DFT results

B2AsBi [R3m]; M08-HX (remark: doubtful); theoretical band-gap energy: 2.64 eV
C6H8N2 [P21/c], under 6 GPa; HSE06+D3(BJ); theoretical band-gap energy: 3.58 eV
ScPd2Ga4 [R-3m]; HSE12s; theoretical band-gap energy: 0.00 eV
Ba2ScBiHf2O9 [Cmmm]; mTASK; theoretical band-gap energy: 3.17 eV
Cs2PdO2 [Immm]; BEEF-vdW; theoretical band-gap energy: 0.70 eV
NiCu2 [P-3m1]; HSE06 hybrid DFT; theoretical band-gap energy: 0.00 eV
V2ReS6 [Cm]; HSE06+D3(BJ); theoretical band-gap energy: 0.00 eV
Nb2V2Pt [Pm], Pm-ordered, unlike-pair fraction 55%; TASK; theoretical band-gap energy: 0.00 eV
Ga2BPAs2 [Imm2], biaxially strained by +3% in the (001) plane; GGA-PBEsol; theoretical band-gap energy: 0.17 eV
Co2Ag2Cu [I4mm]; HSE03; theoretical band-gap energy: 0.00 eV
UGe2 [Cmmm], biaxially strained by +3% in the (100) plane; HSE06 hybrid DFT; theoretical band-gap energy: 0.00 eV; vs measured: unstrained UGe2 (Cmmm): band gap = 0 eV (a metal, no gap)
Na4CuBr5 [R3m]; HSE06 hybrid DFT; theoretical band-gap energy: 2.94 eV
TaNi3 [Pmmn], -2% strain applied along the [100] axis; r2SCAN meta-GGA; theoretical band-gap energy: 0.00 eV
Cu6Fe2SnS8 [P-4m2]; r2SCAN meta-GGA (remark: not the ground state); theoretical band-gap energy: 0.00 eV
SiO2 [P21]; DD-RSH-CAM; theoretical band-gap energy: 10.78 eV; vs measured: SiO2 (amorphous): band gap = 8.9 eV (approximate)
NiCo [Pm-3m]; PBEsol+SOC; theoretical band-gap energy: 0.00 eV
BaIn6Sn2 [P4/mmm]; HSE06 hybrid DFT; theoretical band-gap energy: 0.00 eV
Ba3In2O6 [I4/mmm], -0.75% uniaxial strain along [100]; optB88-vdW; theoretical band-gap energy: 0.96 eV; vs measured: unstrained Ba3In2O6 (tetragonal, I4/mmm): band gap = 2.8 eV (powder)
NaDyO2 [R-3m]; HSE06 hybrid DFT; theoretical band-gap energy: 0.00 eV
La2Sc4Sb2S [Cm], same cell size and shape as La2Sc4As2S; HSE12s; theoretical band-gap energy: 0.00 eV
RbK2P [P4/mmm], P4/mmm order with 33% unlike pairs; r2SCAN meta-GGA; theoretical band-gap energy: 0.00 eV
In7P2As3Sb2 [R3m], +1% strain applied along the [0001] axis; r2SCAN meta-GGA; theoretical band-gap energy: 0.00 eV
Pb6CdS7 [I4/mmm], biaxially strained by +1% in the (001) plane; HSE06 hybrid DFT; theoretical band-gap energy: 1.28 eV
C14H12F12I2N2 [P-1], under 6 GPa; DFT-LDA; theoretical band-gap energy: 3.31 eV
MgGaF5 [C2/c], biaxially strained by -2.4% in the (100) plane; GW (G0W0@HSE06); theoretical band-gap energy: 10.80 eV
MgCdSc3Ag [I4/mmm]; r2SCAN+SOC; theoretical band-gap energy: 0.00 eV
Zn2LaAuTe4 [P2/m], under 2 GPa; GGA-PBEsol; theoretical band-gap energy: 0.00 eV
GeC2As4 [Pn-3m]; LAK; theoretical band-gap energy: 0.00 eV
Cd2Si2PAs3 [C2], P1-ordered, unlike-pair fraction 67%; RS-DDH; theoretical band-gap energy: 1.42 eV
Ir7Al [Fm-3m]; M06-SX; theoretical band-gap energy: 0.00 eV
Cu3In2Sn3 [R-3m], same cell size and shape as Ag3In2Sn3; HSE06 hybrid DFT (remark: doubtful: it relaxed to a cell whose proportions differ from the given one's by over 8%); theoretical band-gap energy: 0.00 eV
AgAuGeO2 [C2/c]; HSE06 hybrid DFT; theoretical band-gap energy: 1.87 eV